Calculated properties

When a (1 0 0)-oriented surface of tetragonal ordered Mg0.2Zn0.8S in I-4 (film thickness 12.8 Å) is calculated with MACE-MPA-0 (machine-learned potential), the γ_surf is 0.83 J m-2.

We ran PET-OMat-S+D3(BJ) (machine-learned potential) on wurtzite GaP in P63mc and found that its mean atomic volume is 20.2 Å³ per atom. Measurements on GaP (F-43m) find a volume of 20.24 Å³/atom (diffraction).

When a (11-20)-oriented surface of hexagonal ordered FeSe0.5Te0.5 in P-6m2 (film thickness 6.0 Å) is calculated with PBE, the avg. NN distance rNN is 2.352 Å, the extent of the slab's atomic coordinates along the surface normal is 6.165 Å and the smallest interatomic separation is 2.214 Å.

When Ag_Pt (site 3 of 4) in monoclinic ordered PtGe0.25Si0.75 in Pm (1 out of 16) is calculated with rev-vdW-DF2, the density of electronic states g(E) within roughly 0.4 eV on either side of the Fermi level is 0.272 states/eV per atom.

We ran HSEsol on SnSi2Ge3N8 in Pm (remark: doubtful: it includes the strain energy of another functional's geometry) and found that its excess enthalpy over a mechanical mixture of Pm Si3Ge3N8 and Pm Sn3Ge3N8 is 71.59 meV per atom.

We ran PBEsol on a (1 1 0)-oriented surface of cubic ScCoTe in F-43m (film thickness 6.3 Å) (remark: doubtful: the gap is so narrow that the bands may be crossed or inverted) and found that its calculated minimum direct energy gap is 0.062 eV.

We ran SevenNet-0 (machine-learned potential) on In2GaPAs2 in P3m1 and found that its single-crystal elastic constant C44 is 18.32 GPa, its VRH Poisson's ratio is 0.311, its empirically estimated Vickers hardness is 3.254 GPa, its isotropic aggregate VP is 3.965 km/s, its shear sound speed (polycrystalline) is 2.076 km/s and its θD from elastic constants is 231.7 K.

When neutral V_Al in rhombohedral GaAlO3 in R32 (40-site supercell) is calculated with PBEsol, the total magnetization of the cell is 3 μB and the maximum site-projected spin moment is 0.324 μB.

We ran PET-OMAD-S (machine-learned potential) on a (0 0 1)-oriented surface of monoclinic ordered RuGe0.5Si0.5 in P21 (film thickness 4.8 Å) and found that its γ_surf is 2.28 J m-2.

When diamond-cubic Ge is calculated with PET-OMAD-S (machine-learned potential), the mean atomic volume is 22.8 Å³ per atom. Experimentally, it has a volume of 22.63 Å³/atom (diffraction).

We ran LDA on As substituting for Se (site 1 of 3) in Mo2SSe3 in Pmn21 (1 in 12) (remark: doubtful: it includes the strain energy of another functional's geometry) and found that its substitution energy E_sub is 1.38 eV.

We ran LDA on a (0 0 1)-oriented surface of orthorhombic CdCl2 in Pnnm (film thickness 3.9 Å) (remark: doubtful: it includes the strain energy of another functional's geometry) and found that its γ_surf is 0.24 J m-2.